| Compound | Space group | System | measured | Theory | Remark | Result |
|---|---|---|---|---|---|---|
| InGa5BAs7 | R3m | - | - | r2SCAN+rVV10+SOC | - | energy of formation -0.26 eV/atom |
| In3Al2As5 | R3m | at 2 GPa | - | HSE | - | theoretical band gap 1.18 eV |
| Ga2S3 | I41md | - | Ga2S3 (Cc): volume = 21.34 Å³/atom (294 K, diffraction) | r²SCAN | - | volume 24.4 Å³/atom |
| Heusler CeAu2In | - | - | - | LDA | doubtful: it includes the strain energy of another functional's geometry | energy of formation -0.59 eV/atom |
| MgHfZn2 | Fm-3m, cubic | on the lattice of MgTiZn2 | - | BEEF-vdW | - | density of states within about 0.2 eV of the Fermi level 0.282 states/eV per atom; mean Fermi velocity 5.985 10⁵ m/s; Drude plasma energy (mean over directions) 4.310 eV; resistivity times mean free path, ρλ (mean over directions) 18.71 10⁻¹⁶ Ω m² |
| Hg3ZnS2Te2 | Pmm2, orthorhombic | - | - | Stillinger-Weber (force field) | - | volume 27.7 Å³/atom |
| cubic boron phosphide | - | -1% uniaxial strain along [110] | unstrained BP (F-43m): volume = 11.77 Å³/atom (diffraction) | GFN1-xTB (tight binding) | - | volume 11.9 Å³/atom |
| 3R-tantalum diselenide | - | - | - | r2SCAN+rVV10 | - | density of states within about 0.4 eV of the Fermi level 0.628 states/eV per atom |
| 3R-niobium disulfide | R3m, rhombohedral | -1% biaxial strain in the (0001) plane | - | r²SCAN | - | density of states within about 0.2 eV of the Fermi level 0.880 states/eV per atom; mean Fermi velocity 2.298 10⁵ m/s |
| NbAgRu | P6_3/mmc, hexagonal | - | - | GGA-PBEsol | without LO-TO splitting | top optical phonon 239 cm-1 |
| Lu3LiAl2 | P4/mmm, tetragonal | - | - | GGA-PBEsol | - | density of states within about 0.2 eV of the Fermi level 0.471 states/eV per atom; shear modulus (Hill average) 35.27 GPa; Young's modulus (Hill average) 86.37 GPa; elastic constant C11 79.96 GPa; elastic constant C12 37.53 GPa; elastic constant C13 43.05 GPa |
| wurtzite zinc telluride | - | +1.2% biaxial strain in the (10-10) plane | - | GGA-PBEsol | - | lowest optical phonon at the zone centre (negative if imaginary) 40.80 cm⁻¹ |
| cubic BAs | F-43m | at 3 GPa | BAs (zinc blende, F-43m) at ambient pressure: highest zone-centre phonon = 698 cm⁻¹ (single crystal, 294 K, Raman spectroscopy) | GGA-PBEsol | without LO-TO splitting | top optical phonon 705 cm-1 |
| rock-salt barium telluride | Fm-3m, cubic | - | - | PET-OMAD-S (machine-learned potential) | - | mean lattice thermal conductivity at 300 K 6.289 W/(m K); mean lattice thermal conductivity at 300 K with a single isotope of each element 6.403 W/(m K) |
| calcium titanate (CaTiO3) | R3c, rhombohedral | - | CaTiO3 (Pnma): formation enthalpy = -397.4 kcal/mol | GGA-PBEsol | - | energy of formation -3.24 eV/atom |
| Ba2SrTeS2 | Cm | - | - | r²SCAN | - | volume 34.7 Å³/atom |